Simulation summary

Q: What does PBE force theorem, Monte Carlo give for CoF3 (C2/c) (transition: Néel)?
A: The Néel temperature by the force theorem is 219 K.
When CoF3 (R-3c) is measured, the Néel temperature is 460 K.

Task: estimate the r2SCAN+U result for CoNbF6 (P-1).
Answer: shear modulus 19.5 GPa and Young's modulus 44 GPa